Calculated properties

* CoMn [C2/m]: DFT-PBE magnetization M 1.85 μ_B/atom
* antiperovskite Mn<sub>3</sub>GaC: WC magnetization M 0.76 μ_B/atom; vs experiment: saturation moment per atom 0.6622 μB (powder, in a saturating field, 4.2 K, high-field magnetisation)
* rock-salt GdN, P = 12 GPa: WC magnetization M 3.49 μ_B/atom; vs experiment: GdN (Fm-3m) at ambient pressure: saturation moment per atom 3.3 μB (0 K)
* TaV<sub>2</sub>MoO<sub>6</sub> [R3]: WC magnetization M 0.31 μ_B/atom
* AgInV2O6 [P4/mmm], at 4 GPa: DFT-PBE (remark: doubtful) magnetization M 0.06 μ_B/atom
* TlVF<sub>4</sub> [C2/c]: DFT-r2SCAN magnetization M 0.33 μ_B/atom
* Fe5Co2Pt2Ni [P4/mmm], +2% uniaxial strain along [110]: DFT-PBEsol magnetization M 1.83 μ_B/atom
* Y2FeGe4O12 [P-1]: DFT-r2SCAN magnetization M 0.21 μ_B/atom